* B<sub>2</sub>Ni<sub>3</sub>Sc in Imma: r2SCAN meta-GGA mean atomic volume 10 Å3/atom
* NaORb in P4/nmm: rev-vdW-DF2 mean atomic volume 18 Å3/atom
* O<sub>7</sub>SeTe<sub>2</sub> in Pmn2<sub>1</sub>: r2SCAN meta-GGA mean atomic volume 16 Å3/atom
* monoclinic Gd<sub>2</sub>MoO<sub>6</sub>: r2SCAN+U mean atomic volume 13 Å3/atom
* sodium iron double tungstate in P2/c: r2SCAN+U mean atomic volume 12 Å3/atom
* Ag<sub>2</sub>S<sub>3</sub>SnTeZn in P1: HSE06 hybrid DFT mean atomic volume 25 Å3/atom
* CRh<sub>3</sub>Tm in Pm-3m: r2SCAN meta-GGA mean atomic volume 14 Å3/atom
* rock-salt tin(II) telluride: r2SCAN+rVV10 mean atomic volume 32 Å3/atom; vs expt.: volume 31.45 Å³/atom (diffraction)
* Ca<sub>2</sub>Ga<sub>2</sub>O<sub>5</sub> in Pbca: r2SCAN meta-GGA mean atomic volume 13 Å3/atom
* Au<sub>2</sub>PdY in P4/mmm: r2SCAN meta-GGA mean atomic volume 19 Å3/atom
* Na6InSn2 in Cmcm: r2SCAN meta-GGA mean atomic volume 26 Å3/atom
* Ca<sub>2</sub>Ge<sub>3</sub>O<sub>8</sub> in C2/m: r2SCAN meta-GGA mean atomic volume 12 Å3/atom
* F<sub>6</sub>PdZr in R-3: r2SCANh mean atomic volume 16 Å3/atom
* In<sub>17</sub>Tl<sub>2</sub> in R-3m: r2SCAN meta-GGA mean atomic volume 28 Å3/atom
* PbGe3Se4 in Pm: r2SCAN+rVV10 mean atomic volume 25 Å3/atom
* LiSi2P3 in Cmc21: r2SCAN+rVV10 mean atomic volume 19 Å3/atom
* FO<sub>7</sub>Ta<sub>3</sub> in Cmm2: r2SCANh mean atomic volume 12 Å3/atom
* Sb<sub>4</sub>Sc<sub>5</sub>Se in R-3m: r2SCAN+rVV10 mean atomic volume 24 Å3/atom
* Mo3Ni in Pm-3n: r2SCAN meta-GGA mean atomic volume 14 Å3/atom
* CrLaOSe<sub>2</sub> in Pnma: r2SCAN meta-GGA mean atomic volume 20 Å3/atom
* D019 Ir<sub>3</sub>W: r2SCAN meta-GGA mean atomic volume 14 Å3/atom; vs expt.: volume 14.35 Å³/atom (diffraction)
* Dy<sub>3</sub>GaO<sub>6</sub> in Cmc2<sub>1</sub>: r2SCAN+rVV10 mean atomic volume 13 Å3/atom; vs expt.: volume 13.43 Å³/atom (diffraction)
* HfAs2 in Pnma: r2SCAN meta-GGA mean atomic volume 19 Å3/atom
* PtSeY<sub>2</sub> in Cmcm: r2SCAN meta-GGA mean atomic volume 23 Å3/atom